Simulation summary

Compound; Space group; System; Functional; Remark; Result; measured
V2WTa2; R-3m, no. 166; -; r2SCAN meta-GGA; -; "density of states within about 0.2 eV of the Fermi level 1.267 states/eV per atom; Drude plasma energy (mean over directions) 6.975 eV; Drude plasma energy (in the basal plane) 7.055 eV; Drude plasma energy (along c) 6.813 eV; resistivity times mean free path, ρλ (mean over directions) 5.223 10⁻¹⁶ Ω m²; resistivity times mean free path, ρλ (in the basal plane) 5.056 10⁻¹⁶ Ω m²"; -
Ru4NiPdAl4; Amm2, no. 38; [001] axis strained uniaxially by -1.5%; MS-PBEl; -; density of states within about 0.2 eV of the Fermi level 0.994 states/eV per atom; -
ordered Sn0.125Ge0.875; I-42m, no. 121; -; r²SCAN+rVV10+SOC; -; volume 24.0 Å³ per atom; -
NbAuAl2; P4/mmm, no. 123; under biaxial strain of +1% in the (100) plane; PBEsol+DMFT; -; computed band gap 0.00 eV; -
rock-salt calcium oxide; -; under biaxial strain of +0.8% in the (111) plane; r²SCAN+D3(BJ)-ATM; -; static dielectric constant 14.1; unstrained CaO (NaCl type, Fm-3m): static permittivity 12
Ba2Au2Zn; Immm, no. 71; -; r2SCAN meta-GGA; -; formation energy -0.61 eV per atom; -
Sc2OS; R-3m; -; DFT (PBEsol); -; bulk modulus 139 GPa; -
BaMgPt2Zn; I-4m2, no. 119; -; r2SCAN meta-GGA; -; resistivity at 300 K 18.1 μΩ cm; -
ordered Cd0.4Zn0.6Se0.4Te0.6; R3m, no. 160; -; PBEsol+U; doubtful: the gap is so narrow that the bands may be inverted; hole mass (harmonic mean over directions) 0.196 m_e; -
ordered Ba0.5Ca0.5AgSn; C2, no. 5; -; r2SCAN meta-GGA; -; "lattice constant a 9.339 Å; lattice constant b 8.464 Å; lattice constant c 4.922 Å; density 6.330 g/cm³; mean distance to the nearest neighbour 3.005 Å; mean distance from Ba to its 12 nearest neighbours 3.513 Å"; -
GaAl4As4Bi; I-4m2, no. 119; -; DFT-LDA; -; formation energy -0.31 eV per atom; -
ordered W0.5Mo0.5Si0.5Ge1.5; Cm, no. 8; [100] axis strained uniaxially by -1%; DFT (PBEsol); without LO-TO splitting; highest zone-center phonon frequency 355 cm⁻¹; -
LiCaN; P42/mmc; -; PBEsol on HSE06 bands + spin-orbit coupling; -; "electron mobility at 300 K (mean over directions) 243.6 cm²/(V s); electron mobility at 300 K (in the basal plane) 223.3 cm²/(V s); electron mobility at 300 K (along c) 284.1 cm²/(V s)"; -
Rb2MgH4; I4/mmm, no. 139; at the lattice parameters of Cs2MgH4; r2SCAN meta-GGA; -; "mean distance to the nearest neighbour 2.314 Å; mean distance from the Rb site to its 9 nearest neighbours 3.042 Å"; -
kotulskite (palladium monotelluride); P63/mmc, no. 194; [1-100] axis strained uniaxially by -1.2%; r2SCAN meta-GGA; -; volume 21.7 Å³ per atom; unstrained PdTe (P63/mmc): volume 21.17 Å³/atom (diffraction)
AsTe3; P4/mmm; -; DFT (PBEsol); -; lowest optical phonon at the zone centre (negative if imaginary) 44.64 cm⁻¹; -
NaRuF6; R-3; +1% biaxial strain in the (0001) plane; BLYP; -; volume 14.5 Å³ per atom; -
GeO2 (germanium dioxide); Pnma, no. 62; -; DFT (PBEsol); without LO-TO splitting; highest zone-center phonon frequency 808 cm⁻¹; GeO2 (rutile, P42/mnm): highest zone-centre phonon 870 cm⁻¹ (B2g Raman)
Ba2TeH2; P-3m1, no. 164; 8 GPa; PET-MAD-S 1.6+D3(BJ) (machine-learned potential); -; volume 24.4 Å³ per atom; -
VPd2Cu; P4/mmm, no. 123; -; MS1; -; formation energy -0.25 eV per atom; -
C15 NbCr2; -; under biaxial strain of +0.5% in the (001) plane; MACE-MPA-0 (machine-learned potential); -; lowest optical phonon at the zone centre (negative if imaginary) 144.8 cm⁻¹; -
Sr2Li3Al4Si; P-4m2, no. 115; -; HSE06 hybrid DFT; -; computed band gap 0.00 eV; -
Zr3Ge3N8; R-3m; -; r2SCAN meta-GGA; -; mean electron effective mass 0.55 electron masses; -
TaTiRu3; Cmcm; -; PET-MAD-S 1.6 (machine-learned potential); -; formation energy -0.48 eV per atom; -
W2TaMo3; P2/m; on the lattice of Ti2TaMo3; DFT-LDA; -; density of states within about 0.2 eV of the Fermi level 0.440 states/eV per atom; -
HP3-silicon disulfide; -; under biaxial strain of -0.8% in the (001) plane; r2SCAN meta-GGA; -; volume 22.1 Å³ per atom; unstrained SiS2 (I-42d): volume 21.34 Å³/atom (diffraction)
ordered Ti2Si0.5Sn0.5; C2/m, no. 12; -; r²SCAN-L; -; density of states within about 0.2 eV of the Fermi level 0.799 states/eV per atom; -
Ti3ZnC; P63/mmc, no. 194; -; DFT (PBEsol); -; bulk modulus 132 GPa; -
ordered In0.25Ga0.5Al0.25As; P3m1, no. 156; -; HSE06 hybrid DFT; -; volume 24.3 Å³ per atom; -
wurtzite cadmium oxide; -; (10-10) biaxial strain, ε_∥ = +4.5%, ε_⊥ = 0; r2SCAN meta-GGA; -; "mean distance to the nearest neighbour 2.255 Å; shortest distance from O to its first shell of neighbours 2.255 Å; longest distance from O to its first shell of neighbours 2.271 Å"; -
Ta2Si3C5; P3m1, no. 156; [0001] axis strained uniaxially by -0.75%; DFT (PBEsol); -; lowest optical phonon at the zone centre (negative if imaginary) 57.52 cm⁻¹; -
SrY2Se4; Fd-3m, no. 227; -; DFT (PBEsol); -; volume 31.3 Å³ per atom; -